Calculated properties

DFT-PBEsol run on ordered Ge0.5Si0.5P (Cm) finished: ΔEf = -0.08 eV/atom
DFT-PBEsol run on scandium zinc indium oxide Sc3Zn2InO8 (Cm), v_Sc[0] (site 1 of 3), 28-atom host supercell finished: total spin moment ms of the cell = 3 μB, largest local spin magnetic moment μ_spin = 0.225 μB
DFT-PBEsol run on ordered Ga0.5Al0.5P (P3m1), (11-20) surface, 7.7 Å thick film finished: electron affinity (EA) = 3.94 eV
DFT-r2SCAN run on γ-tin nitride, v_Sn[0] (6-fold site), 28-atom host supercell finished: average outward displacement of the defect's nearest neighbors = 0.153 Å, maximum displacement of a host atom from its unrelaxed position = 0.171 Å
DFT-r2SCAN run on Si3C (P-4m2), P_C, on 1 of 8 sublattice sites finished: density of states within about 0.4 eV of the Fermi energy = 0.087 states/eV per atom
PBE+D3(BJ) run on hafnium platinum selenide HfPt2Se6 (C2/m) (remark: without LO-TO splitting) finished: maximum zone-center phonon frequency (no LO-TO splitting) = 230 1/cm
DFT-PBE run on yttrium aluminum germanide YAlGe (Cmcm), (100) surface, 4.1 Å thick film finished: γ_surf = 1.14 J m-2
DFT-r2SCAN run on ordered In0.75Ga0.25P (Pm) finished: polycrystalline shear modulus in the Voigt-Reuss-Hill approximation = 37.87 GPa, aggregate Young's modulus Y (VRH) = 96.59 GPa, Poisson's ratio (Hill) = 0.275, empirical Vickers hardness estimate = 5.718 GPa, longitudinal sound speed in the polycrystalline material = 5.156 km s⁻¹, aggregate shear-wave velocity VS = 2.871 km s⁻¹
DFT-PBE run on titanium zinc silicide Ti2ZnSi (Pmmm) finished: ΔEf = -0.40 eV/atom
DFT-PBEsol run on Pd6ZnPb (P4/mmm), neutral Zn-on-Pd antisite (site 2 of 2), 32-atom cell finished: density of states within about 0.4 eV of the Fermi energy = 0.702 states/eV per atom
SCAN run on ordered ZnSe0.8Te0.2 (R3m), (11-20) surface, 8.0 Å thick film (remark: doubtful: it includes the strain energy of another functional's geometry) finished: γ_surf = 0.36 J m-2
DFT-PBE run on copper scandium gallium oxide Cu2ScGaO4 (P-3m1), Cd_Sc, on 1 of 4 sublattice sites finished: ΔE_sub = 7.22 eV
DFT-PBE run on gamma′-TaCo3, (111) surface, 8.3 Å thick film finished: WF = 4.91 eV
rev-vdW-DF2 run on niobium sulfide Nb3S4 (P6_3/m) finished: density of states within about 0.4 eV of the Fermi energy = 0.442 states/eV per atom
DFT-PBE run on niobium molybdenum nitride Nb3Mo5N8 (Pmm2), v_Mo[0] (site 4 of 4), 32-atom host supercell finished: average outward displacement of the defect's nearest neighbors = 0.049 Å, maximum displacement of a host atom from its unrelaxed position = 0.185 Å
DFT-r2SCAN run on ordered PbS0.5Se0.5 (P4/nmm), (100) surface, 8.6 Å thick film (remark: doubtful: it includes the strain energy of another functional's geometry) finished: γ_surf = 0.29 J m-2
DFT-PBEsol run on TaGa2Al (I-4m2), (100) surface, 7.6 Å film finished: WF = 4.51 eV
HSE06@PBE run on Na3Ag2Cl5 (C2/m), Br substituting for Cl (site 1 of 3), 1 in 15 finished: computed max. energy gap near EF = 4.131 eV, computed HOMO-LUMO gap = 4.131 eV
PBEsol+D3(BJ) run on indium monoselenide (InSe) (R3m), isolated sheet, 1L (remark: doubtful: it includes the strain energy of another functional's geometry) finished: ΔEf = -0.32 eV/atom
DFT-r2SCAN run on Na2SiO3 (Cm), neutral Si vacancy, 36-atom cell finished: average outward displacement of the defect's nearest neighbors = -0.214 Å, maximum displacement of a host atom from its unrelaxed position = 1.486 Å
PBEsol+D3 run on cubic boron phosphide, (110) surface, 6.4 Å thick film finished: ionization potential = 5.76 eV
SevenNet-l3i5+D3(BJ) (machine-learned potential) run on Mo3Se2S4 (P1), sheet, 1 layer finished: cleavage energy = 0.52 J m-2
PET-OMat-S+D3(BJ) (machine-learned potential) run on In3Se2S (Cm) finished: lowest zone-centre optic mode frequency (negative when imaginary) = 35.25 1/cm
DFT-PBEsol run on B20 RhSi (P213), (001) surface, 9.4 Å film finished: computed E_gap = 0.00 eV
DFT-PBEsol run on BAl3P2As2 (P3m1), Pb_B, on 1 of 4 sublattice sites finished: ΔE_sub = -0.19 eV
DFT-PBEsol run on zinc blende gallium phosphide (F-43m), (110) surface, 9.6 Å thick film finished: ionization potential = 5.32 eV [experiment: ionisation energy = 6.01 eV ((110) face)]
PBE+D3(BJ) run on ordered W0.5Mo0.5S1.5Te0.5 (P3m1), P_S (site 5 of 6), on 1 of 18 sublattice sites finished: lattice parameter along the a axis = 3.238 Å, lattice parameter c = 24.66 Å, average distance from the dopant site to its 3 nearest neighbors = 2.429 Å, volume change per atom = -0.556 %
revPBE+D3 run on ordered In0.5Al0.5As0.5Sb0.5 (R3m), (11-20) surface, 6.5 Å thick film finished: ionization potential = 4.69 eV
DFT-PBEsol run on RuRh intermetallic (R-3m), v_Ru[0], Rh-rich environment, 32 atoms per supercell finished: E_f = 2.30 eV
DFT-PBEsol run on hexagonal indium nitride, (10-10) surface, 6.2 Å thick film finished: electron affinity (EA) = 4.62 eV [experiment: InN (P63mc): electron affinity = 5.8 eV]
revPBE run on Sb2STe2, isolated sheet (remark: doubtful) finished: electron affinity (EA) = 4.74 eV
DFT-PBE run on 3C-aluminum nitride, Cd_Al, on 1 of 27 sublattice sites finished: total spin moment ms of the cell = 1 μB, largest local spin magnetic moment μ_spin = 0.123 μB